First-principles data

crystal; space group; system; method; theoretical band gap Eg [eV]; experimental value
rutile SnO2; P4_2/mnm; initial structure: rutile; rev-vdW-DF2; 0.38; band gap 3.7 eV (n-type)
C1 Hf2 O1; R-3m; -; PBE; 0.00; -
Te1 Zr1; P-6m2; under uniaxial strain of +2.4% in the [0001] direction; r2SCAN; 0.00; -
BeZnS2; P3m1; -; GW (G0W0@PBE); 4.37; -
I1 Li1 Se3; P6_3; -; PBE0; 2.93; -
F1 K1; Fm-3m; -; HSE06; 8.36; band gap 11.0 eV (rock-salt, approximate)
ordered CuI0.75Br0.25; P-43m; -; HSE06; 2.50; -
antifluorite Rb2Se; -; (001) plane strained biaxially by -1.2%; PBEsol; 1.82; -
CaNi2P2; I4/mmm; -; r2SCAN; 0.00; -
rock-salt SrS; -; -; HSE06@PBE; 3.47; band gap 4.1 eV
Al1 Ba1 Ge1 H1; P3m1; (0001) plane strained biaxially by -2%; r2SCAN; 0.97; -
La1 Pb2 Pd1; P4/mmm; -; optB88-vdW; 0.00; -
C1 Nb1; P-6m2; -; MS2; 0.00; C1 Nb1 (NaCl type, Fm-3m): band gap 0 eV (a metal, no gap)
2H-MoSSe; P6_3mc; -; HSE06@PBE; 1.23; MoSSe (P3m1): band gap 1.96 eV (film, 1 layer, 13 K, scanning tunnelling spectroscopy)
S2 Tl1 Y1; R-3m; -; PBE; 1.44; -
cubic BAs; F-43m; at 5 GPa; revPBE; 1.23; BAs (cubic (zinc blende), F-43m) at ambient pressure: band gap 1.82 eV (single crystal, 300 K, UV-visible absorption)
rock-salt CaSe; Fm-3m; (001) plane strained biaxially by +1%; HSE06@PBE; 3.11; unstrained CaSe (NaCl type, Fm-3m): band gap 3.85 eV (single crystal, 2 K, indirect, X conduction band to Γ valence band)
stishovite (SiO2); P42/mnm; -; revPBE+D3(BJ); 5.63; optical gap 8.75 eV (single crystal, 290 K, optical absorption threshold)
body-centered cubic Na; -; bcc starting configuration; PBEsol; 0.00; band gap 0 eV (bcc, a metal, no gap)
beta-BaCu2S2; -; -; PBEsol; 0.34; BaCu2S2 (phase not stated): band gap 2.3 eV
NaCl-type BaS; -; (111) plane strained biaxially by -1.5%; revPBE; 2.29; unstrained BaS (Fm-3m): band gap 4.0 eV
ilmenite-type MgGeO3; R-3; at 4 GPa; GLLB-SC; 6.95; MgGeO3 (Pbca) at ambient pressure: optical gap 5.68 eV (polycrystal, 295 K, diffuse reflectance)
Al2PSb; P-4m2; -1% uniaxial strain along [100]; PBEsol0; 1.76; -
ordered Ga0.5In0.5N; P3m1; -; HSEsol; 1.40; Ga0.5In0.5N (alloy, wurtzite, P63mc): band gap 1.75 eV (film, 295 K, optical absorption)